Q: What does DFT-r2SCAN give for Bi$_{4}$La$_{3}$Ba (space group Pm-3m)?
A: The formation energy per atom is -1.2 eV/atom.

Q: What does DFT-r2SCAN give for FeBaO$_{2}$F (space group P4/mmm)?
A: The maximum on-site magnetic moment is 3.78 μ_B, the saturation magnetization is 0.00 T and the energy of the lowest non-ferromagnetic order relative to the ferromagnetic state is -184 meV per magnetic atom.
Measurements on FeBaO2F (6H hexagonal perovskite, P63/mmc) find an ordered moment of 3.65 μB (for Fe, 300 K, neutron powder diffraction).

Task: estimate the DFT-r2SCAN result for Pt$_{2}$MgLi$_{3}$Ge$_{2}$ (space group P-4m2).
Answer: net spin moment 0.0 μ_B/atom

Q: What does r²SCAN with independent particles and HSE06's gap, at long wavelengths give for LiMg4GaP4 (space group C2/m) (gap: HSE06, wavelength: 589, thickness: 500)?
A: The independent-particle refractive index in the long-wavelength limit is 2.85 and the Δn(ω→0) in the IPA is 0.110.

Task: estimate the a calculation of effective masses (r²SCAN on HSE06's structure, without spin-orbit coupling) result for SnCa$_{4}$S$_{5}$ (space group I4/mmm).
Answer: energy separation to the next band at the valence band maximum 2.90 eV, minimum CB to CB+1 separation ΔE$_{min}$ around the CBM 0.89 eV, closest approach in energy of the top valence band to the next lower band around the VBM 2.81 eV and direction-averaged effective mass of electrons or holes, whichever is heavier (r2SCAN) 0.16 m₀

Task: estimate the DFT-r2SCAN result for WPtN$_{2}$ (space group P-6m2).
Answer: formation energy per atom -0.3 eV/atom

Q: What does a learned potential, Reuss's bound at 300 K, on a structure that the potential relaxed and DFT didn't give for LuNbC2 (space group R-3m)?
A: The MLIP-predicted bulk modulus (Reuss average) at 300 K is 220.3 GPa.

Task: estimate the r²SCAN+rVV10 result for SnCdK (space group P6$_{3}$/mmc).
Answer: crystal density 4.47 g/cm³, signed distance to the hull of all other phases (positive above) 128 meV per atom, atomisation energy per atom 2.05 eV/atom and N(E$_{F}$) 0.45 per eV per atom

Q: What does r²SCAN+rVV10 give for Nb$_{2}$BiNaS$_{4}$ (space group R-3m)?
A: The crystal density is 5.78 g/cm³, the signed distance to the hull of all other phases (positive above) is 20 meV per atom, the atomisation energy per atom is 4.90 eV/atom and the N(E$_{F}$) is 0.09 per eV per atom.

Task: estimate the anisotropic Eliashberg theory in PBEsol result for Pt$_{3}$BaGe (space group P4mm).
Answer: T$_{c}$ (aniso. Eliashberg) 0.0 K

Task: estimate the DFT-r2SCAN result for GaCsO$_{2}$ (space group C2/c).
Answer: formation energy per atom -1.9 eV/atom

Q: What does DFT-r2SCAN give for lanthanum orthophosphate (space group P2$_{1}$/c)?
A: The crystal density is 5.03 g/cm³, the signed distance to the hull of all other phases (positive above) is -179 meV per atom and the atomisation energy per atom is 6.41 eV/atom.
Experiment gives LaPO4 (P21/c) a density of 5.08 g/cm³ (monazite, calculated from cell).

Q: What does DFT-r2SCAN give for Pt$_{2}$ZrLi (space group P6$_{3}$/mmc)?
A: The formation energy per atom is -1.0 eV/atom.

Task: estimate the DFT-HSE06 result for CrSeI (space group Pmmn).
Answer: calculated band gap 0.9 eV

Q: What does r²SCAN+rVV10 give for Ba3HfS5 (space group P4/mmm)?
A: The calculated Kane energy E$_{P}$ of the lowest direct interband transition is 0.00 eV.

Q: What does DFT-r2SCAN give for Be$_{2}$Ba$_{7}$O$_{6}$Te$_{3}$ (space group R-3m)?
A: The volume per atom is 28 A^3/atom.

Q: What does r²SCAN+rVV10 give for Na2BeF4 (space group R-3)?
A: The formation energy per atom is -3.2 eV/atom.

Q: What does DFT-r2SCAN give for beta-trilithium phosphate (space group Pmn2$_{1}$) (remark: without LO-TO splitting)?
A: The ω$_{max}$(Γ) is 1054 cm⁻¹.
In the lab, it shows a highest zone-centre phonon of 1093 cm⁻¹ (powder, infrared absorption).

Q: What does r²SCAN+rVV10 give for Rb2TeI2Cl4 (space group P-1)?
A: The formation energy per atom is -1.3 eV/atom.

Task: estimate the DD-r²SCANH with spin-orbit coupling result for Cd$_{2}$Ge$_{3}$O$_{8}$ (space group C2/m).
Answer: calculated band gap 4.8 eV

Task: estimate the DFT-PBE result for beta-Cu$_{2}$BaS$_{2}$.
Answer: crystal density 5.64 g/cm³, signed distance to the hull of all other phases (positive above) 19 meV per atom and atomisation energy per atom 3.95 eV/atom

Task: estimate the rev-vdW-DF2 result for Ti$_{2}$AcNaO$_{6}$ (space group Amm2).
Answer: crystal density 6.09 g/cm³

Q: What does DFT-r2SCAN give for BiCsBr$_{4}$ (space group P4/nbm)?
A: The high-frequency dielectric constant ε$_{∞}$ is 4.93.

Task: estimate the DFT-HSE06 result for AuNa$_{3}$Te (space group P4/nmm).
Answer: calculated band gap 0.0 eV